Calculated properties

Q: What does r²SCAN give for Nb3Mo3N4 (space group P4mm)?
A: The density of states within about 0.2 eV of the Fermi level is 0.359 states/eV per atom.

Task: estimate the GGA-PBEsol result for WRuN (space group P2/m, monoclinic).
Answer: theoretical band gap 0.00 eV

Task: estimate the GGA-PBEsol result for In₂Al₃PAs₄ (space group I4̄m2, tetragonal) (at p = 8 GPa).
Answer: volume 22.1 Å³/atom

When Ca3SiO5 (Cm) is measured, the volume is 13.36 Å³/atom (diffraction).
Task: estimate the GGA-PBEsol result for tricalcium silicate (Ca₃SiO₅) (space group P4̄3m, cubic).
Answer: volume 13.4 Å³/atom